ScRe2 (space group Fd-3m, #227) / DFT (r2SCAN) / formation energy -0.35 eV/atom
ScAg2In4 (space group I4/mmm, #139) / DFT (r2SCAN) / formation energy -0.08 eV/atom
La2GaP (space group Cmcm, #63) / hybrid DFT (HSE06) / formation energy -1.24 eV/atom
SrCeO3 (space group Pnma) / DFT (PBEsol) / formation energy -3.22 eV/atom; vs experiment: formation enthalpy = -1687 kJ/mol (298.15 K, solution calorimetry in HCl + KI)
Li2CeN2 (space group P-3m1) / DFT (r2SCAN) / formation energy -1.12 eV/atom
Th3C2Br (space group P6_3/mmc, #194) / DFT (r2SCAN) / formation energy -0.81 eV/atom
Rh4Cu (space group R-3m, #166) / DFT (r2SCAN) / formation energy 0.03 eV/atom
RbMg4P3 (space group R-3m, #166) / r2SCAN+rVV10 / formation energy -0.78 eV/atom
ThGe2 (space group Cmmm, #65) / DFT (r2SCAN) / formation energy -0.67 eV/atom
MnSn4 (space group I4/mmm, #139) / r2SCAN+rVV10 / formation energy 0.01 eV/atom
Mn5Ga2Si (space group I4/mmm, #139) / DFT (r2SCAN) / formation energy -0.21 eV/atom
Y4PtCd (space group F-43m, #216) / DFT (r2SCAN) / formation energy -0.66 eV/atom